First-principles data

formula  space group  expt.  functional  mean atomic volume [Å³/atom]
tetragonal PdPtGe  I-4m2  -  PET-MAD-S 1.6 (machine-learned potential)  16
SiGe3C4  Cm  -  r²SCAN  11
Ru2Co2NiRh  Pmm2  -  PBEsol  12
orthorhombic Rh4Pd  Immm  -  r²SCAN  14
monoclinic Ba2SrIrO6  C2/m  Ba2SrIrO6 (R-3m): volume = 15.63 Å³/atom (298 K, diffraction)  PBEsol  15
orthorhombic Cd3PbSSeTe2  Fmmm  -  PBEsol  26
orthorhombic CsRbGeCl3Br  Amm2  -  PBEsol  33
orthorhombic Cu21Si2Ge  Immm  -  HSE06  12